Formula	Symmetry	Case	Method	Remark	Result	expt.
Cr4MoN5	P-6m2, No. 187	-	revPBE	-	theoretical bandgap 0.00 eV	-
FeNi9Pt2	P4/mmm, No. 123	ε_biax = +2% in the (110) plane	LDA (VWN)	-	density of electronic states g(E) within roughly 0.4 eV on either side of the Fermi level 1.336 states/eV per atom; DOS spin polarization near EF -48.48 %; largest single-site spin moment (m_max) 2.813 Bohr magnetons	-
Al2MgS2Se2	R-3m, No. 166	-	PBE+D3(BJ)	-	frequency of the lowest Γ-point optical mode (negative values denote imaginary frequencies) 41.27 cm-1; ⟨ε∞⟩ 5.431; direction-averaged n(0) 2.330; Δn (ne − no) -0.080	-
Ge2Ga2Te5	P-3m1	-	r2SCAN+rVV10	-	density of electronic states g(E) within roughly 0.2 eV on either side of the Fermi level 0.320 states/eV per atom	-
MnFe3	P4/mmm	+1% biaxial strain in the (100) plane	GGA-PBEsol	-	atomic volume 10.8 A^3/atom	-
AsLiMn	P4/nmm, No. 129	(001) biaxial strain, ε∥ = +1%, ε⊥ = 0	LDA	-	largest single-site spin moment (m_max) 3.264 Bohr magnetons	unstrained AsLiMn (tetragonal, antiferromagnetic, P4/nmm): ordered moment 3.72 μB (for Mn, 1.6 K, neutron powder diffraction)
Ga2GeTe4	I-4m2, No. 119	-	PET-OMat-S (machine-learned potential)	without LO-TO splitting	maximum zone-center phonon frequency (no LO-TO splitting) 195 cm-1	-
As3GaIn2	I-4m2, No. 119	-	GGA-PBE	without LO-TO splitting	maximum zone-center phonon frequency (no LO-TO splitting) 235 cm-1	-
TaNb2N3	Immm	-	GGA-PBE	-	atomic volume 10.8 A^3/atom	-
Nb2TaW3	C2/m, No. 12	-	r²SCAN	-	theoretical density 15.09 g/cm³; mean nearest-neighbour distance 2.752 Å; a 6.448 Å; b 9.140 Å; unit-cell edge length c 7.047 Å; β angle of the conventional unit cell 103.3 °	-
TiSiC2	Ima2	-	PET-OMAD-S (machine-learned potential)	-	bulk modulus B 182 GPa	-
alpha-B3LaO6	-	ε_biax = +2.4% in the (001) plane	PET-OMAD-S (machine-learned potential)	-	atomic volume 11.0 A^3/atom	unstrained B3LaO6 (C2/c): volume 10.53 Å³/atom (diffraction)